orthorhombic strontium copper indium telluride SrCu3InTe4 in Ama2, No. 40 was studied in revTPSS (remark: doubtful: it includes the strain energy of another functional's geometry), where its ΔH_f equals -0.43 eV/atom.

tetragonal intermetallic MoMn2Al5 in I4/mmm, No. 139 was studied in v2-sregTM, where its average DOS within approximately ±0.2 eV of the Fermi level equals 0.508 states/eV per atom, its near-E_F spin polarization equals 4.40 % and its maximum local spin moment equals 2.185 μB.

Within DFT-r2SCAN, tetragonal intermetallic Hf6Zn4InPb in I4/mmm, No. 139 (+3% biaxial strain in the (001) plane, other dimensions held) (remark: doubtful) is found to have a strain-induced change in total energy of 24.49 meV atom⁻¹.

rhombohedral SbInF6 in R-3, No. 148 (-2.25% biaxial strain in the (0001) plane, other dimensions held) was studied in DFT-HSE06 (remark: doubtful: it relaxed to a cell whose proportions differ from the given one's by over 8%), where its electron effective mass equals 0.57 mₑ.

Within PET-OMat-S (machine-learned potential), tetragonal intermetallic V4MnMo3 in P4/mmm, No. 123 (P4/mmm order with 33% unlike pairs) is found to have an average volume per atom of 13.9 Å3/atom.

orthorhombic intermetallic Re3Ru in Imm2, No. 44 was studied in LAK, where its computed band gap equals 0.00 eV.

As measured, unstrained TiRu (Pm-3m) has a volume of 14.47 Å³/atom (diffraction). B2 TiRu (-0.5% uniaxial strain along [111]) was studied in DFT-r2SCAN, where its average volume per atom equals 14.4 Å3/atom.

Zr6Co4Si3Ge3 in Amm2 was studied in DFT-r2SCAN, where its density equals 7.101 g/cm³, its mean nearest-neighbour distance equals 2.472 Å, its unit-cell edge length a equals 13.00 Å, its length of lattice vector b equals 3.863 Å, its c equals 10.11 Å and its Zr-site bond distance averaged over the first neighbor shell equals 3.073 Å.

monoclinic gold bismuth telluride AuBiTe in C2/c, No. 15 (+0.8% biaxial strain in the (001) plane) was studied in mBEEF, where its computed smallest valence-to-conduction band gap at the same k-point equals 0.550 eV.

rhombohedral beryllium mercury zinc telluride BeHg2ZnTe4 in R3m, No. 160 was studied in DFT-PBEsol, where its single-crystal elastic constant C44 equals 16.36 GPa, its Hill-averaged Poisson ratio equals 0.328, its longitudinal sound speed in the polycrystalline material equals 3.201 km/s, its transverse elastic wave velocity in the polycrystal equals 1.621 km/s and its θ_D from the mean sound velocity equals 174.7 K.

Within DFT-r2SCAN, orthorhombic ordered Sn0.5Ge0.5O2 in Cmmm, No. 65 (+1.2% biaxial strain in the (100) plane) is found to have a reciprocal of the direction-averaged inverse hole effective mass of 1.419 mₑ, a strain-induced change in total energy of 4.626 meV atom⁻¹ and a mean in-plane normal stress in the tension-positive convention of 6.098 GPa.

Ba4Au8SnBiAs6 in I-42m was studied in PET-OMat-S (machine-learned potential), where its average volume per atom equals 25.0 Å3/atom.